{"formula": "MgSn4Se5", "sg": "I4/m", "xc": "r²SCAN", "B0 [GPa]": 44}
{"formula": "Ag2ZnSnSe3Te", "sg": "Cm", "xc": "GGA-PBEsol", "minimum optical phonon frequency ω_min at the Γ point (imaginary modes negative) [cm^-1]": 31.37}
{"formula": "BaZnSi", "sg": "P6_3/mmc", "xc": "DFT-LDA", "electronic DOS in a window of about ±0.2 eV centered on the Fermi energy [states/eV per atom]": 0.355, "shear modulus (VRH average) [GPa]": 36.48, "VRH-averaged elastic modulus E [GPa]": 89.34, "C11 [GPa]": 110.2, "C12 [GPa]": 28.38, "C13 [GPa]": 31.77}
{"formula": "HgPb3Se2Te2", "sg": "Cmmm", "case": "(010) in-plane biaxial strain of +2.4%", "xc": "TPSS", "average in-plane stress (tensile positive) [GPa]": 2.490}
{"formula": "Nb2CoZn", "sg": "P4/mmm", "xc": "RPA@r2SCAN", "ΔEf [eV atom⁻¹]": -0.03}
{"formula": "KLiTlP", "sg": "R3m", "xc": "GGA-PBEsol", "volumetric mass density [g/cc]": 4.492, "mean nearest-neighbor separation [angstrom]": 2.799, "a [angstrom]": 4.241, "lattice constant c [angstrom]": 20.04, "mean bond length between the P site and its 3 nearest neighbours [angstrom]": 2.449}
{"formula": "ordered CuCdS0.5Se1.5", "sg": "Cmmm", "case": "lattice parameters set to Cu2Ge2SSe3 values", "xc": "r²SCAN", "mean nearest-neighbor separation [angstrom]": 2.568, "mean bond length between the Cd site and its 6 nearest neighbours [angstrom]": 2.639}
{"formula": "BaSrPb2Te4", "sg": "P2/m", "xc": "GGA-PBEsol", "volume per atom [Å^3/atom]": 36.3}
{"formula": "Cd5Hg2S7", "sg": "R3m", "xc": "HSE", "ΔEf [eV atom⁻¹]": -0.59}
{"formula": "CrTa4VB6", "sg": "P2/m", "xc": "HSE12s", "electronic DOS in a window of about ±0.4 eV centered on the Fermi energy [states/eV per atom]": 0.214}
{"formula": "hexagonal dirubidium hexafluoromanganate", "case": "ferromagnetic", "xc": "r²SCAN", "highest spin magnetic moment among all atomic sites [μ_B]": 2.781}
{"formula": "ordered AlAs0.75Sb0.25", "sg": "I-42m", "xc": "HSE", "volumetric mass density [g/cc]": 3.874, "mean nearest-neighbor separation [angstrom]": 2.489, "a [angstrom]": 5.799, "lattice constant c [angstrom]": 23.18}
{"formula": "Na2SiMoN4", "sg": "I-4", "case": "lattice parameters set to Na2GeMoN4 values", "xc": "r2SCAN-L", "remark": "doubtful", "mh* (harmonic average over directions) [m_e]": 1.903}
{"formula": "Zr2MnCu", "sg": "P4/mmm", "case": "P4/mmm ordering, 33% unlike pairs", "xc": "r²SCAN", "electronic DOS in a window of about ±0.4 eV centered on the Fermi energy [states/eV per atom]": 0.800}
{"formula": "ordered HgSe0.375Te0.625", "sg": "P3m1", "xc": "r²SCAN", "ΔEf [eV atom⁻¹]": -0.19}
{"formula": "Hf4SnS3Se7", "sg": "P3m1", "xc": "DFT-LDA", "remark": "doubtful: it includes the strain energy of another functional's geometry", "ΔEf [eV atom⁻¹]": -1.21}
{"formula": "SnGe2Si2", "sg": "Imm2", "case": "+3% uniaxial strain along [100]", "xc": "PET-OMat-S (machine-learned potential)", "volume per atom [Å^3/atom]": 25.0}
{"formula": "B20 PtAl", "xc": "sX-LDA", "electronic DOS in a window of about ±0.2 eV centered on the Fermi energy [states/eV per atom]": 0.187}
{"formula": "LuNi3Si2", "sg": "P6/mmm", "xc": "MACE-MPA-0 (machine-learned potential)", "minimum optical phonon frequency ω_min at the Γ point (imaginary modes negative) [cm^-1]": 43.26}
{"formula": "Ag3HfF7", "sg": "Cm", "case": "uniaxial strain ∥ [100]: -1.2%", "xc": "SevenNet-0 (machine-learned potential)", "strain energy [meV per atom]": 0.221, "uniaxial normal stress (compression negative) [GPa]": -0.376}
{"formula": "Hf3S5Se", "sg": "R3", "xc": "HSE", "theoretical minimum direct band gap [eV]": 2.293, "measured": "Hf3S5Se (alloy, P-3m1): band gap 1.73 eV (300 K, optical absorption edge)"}
{"formula": "CaMnO3 (calcium manganese oxide)", "sg": "Pm-3m", "xc": "HSE12s", "remark": "not the ground state", "theoretical band gap Eg [eV]": 0.98, "measured": "CaMnO3 (Pnma): optical gap 1.55 eV (at room temperature, from the onset of optical conductivity)"}
{"formula": "Sn2LaPt", "sg": "Cmcm", "xc": "r²SCAN", "volumetric mass density [g/cc]": 9.656, "mean nearest-neighbor separation [angstrom]": 2.850, "a [angstrom]": 4.505, "unit-cell parameter b [angstrom]": 11.84, "lattice constant c [angstrom]": 7.373, "mean bond length between the Sn site and its 12 nearest neighbours [angstrom]": 3.293}
{"formula": "tetragonal calcium titanium trioxide", "xc": "GGA-PBEsol", "remark": "doubtful", "average electron effective mass [m_e]": 0.75}
{"formula": "Pt3Si", "sg": "Pm-3m", "xc": "MACE-MPA-0 (machine-learned potential)", "volume per atom [Å^3/atom]": 14.8}
{"formula": "Pd2AuSn4", "sg": "R-3m", "case": "at 2.5 GPa", "xc": "r²SCAN", "volume per atom [Å^3/atom]": 21.5}
{"formula": "AuSn", "sg": "Cmmm", "xc": "PET-MAD-S 1.6 (machine-learned potential)", "remark": "doubtful", "B0 [GPa]": 79}
{"formula": "NbTaGe", "sg": "I4/mmm", "xc": "MACE-MPA-0 (machine-learned potential)", "remark": "without LO-TO splitting", "highest optical phonon frequency at Γ [cm^-1]": 247}
{"formula": "Nb2CoRu3", "sg": "Cmmm", "xc": "DFT-LDA", "electronic DOS in a window of about ±0.2 eV centered on the Fermi energy [states/eV per atom]": 0.948}
{"formula": "HfFePb2O6", "sg": "Fm-3m", "xc": "LAK", "electronic DOS in a window of about ±0.2 eV centered on the Fermi energy [states/eV per atom]": 0.145, "spin polarisation near the Fermi level [%]": 99.97, "highest spin magnetic moment among all atomic sites [μ_B]": 3.589}
{"formula": "S (elemental sulfur)", "sg": "C2/c", "case": "(100)-plane biaxial strain: +1.5%, cell clamped out of plane", "xc": "rev-vdW-DF2", "mh* (harmonic average over directions) [m_e]": 1.915, "strain energy [meV per atom]": 0.558, "average in-plane stress (tensile positive) [GPa]": 0.325}
{"formula": "PtNi2Cu3", "sg": "Amm2", "case": "[001], [100] shear strain component = +1.12%", "xc": "PET-OMat-S (machine-learned potential)", "strain energy [meV per atom]": 0.175, "τ_shear [GPa]": 0.414}